## GeSi3(100) (Pmn21, No. 31), hydrogen-terminated film, 7.8 Å thick
optB86b-vdW results
computed band-gap energy: 1.72 eV

## Mo, (110) film, about 9 Å thick, with W for the outermost Mo
DFT (LDA) results
computed band-gap energy: 0.00 eV

## WS2 (Pmn21), sheet, 1 layer
rev-vdW-DF2 results
computed band-gap energy: 0.00 eV
experiment: WS2 (2H monolayer, P63/mmc): optical gap 2.02 eV (monolayer, film, 80 K, photoluminescence)

## Ga2TeSe (P-3m1), sheet, 1 layer
r2SCAN+D4 results
computed band-gap energy: 1.67 eV
experiment: GaTe0.5Se0.5 (alloy, monoclinic, C2/m): band gap 1.8 eV (nanostructure, photoluminescence)

## alpha-PbF2(001), thickness t = 15.3 Å
DFT (LDA) results
computed band-gap energy: 4.18 eV
experiment: bulk PbF2 (cubic, Fm-3m): band gap 5.0 eV

## Hg3CdMgS5 (Imm2, No. 44)
PBE0 results
computed band-gap energy: 1.98 eV

## defect chalcopyrite Ga2CdSe4
HSE03 results
computed band-gap energy: 2.07 eV
experiment: band gap 2.43 eV (defect chalcopyrite, 298 K)

## Ir3Mo (Pm-3m, No. 221)
DFT-PBE results
computed band-gap energy: 0.00 eV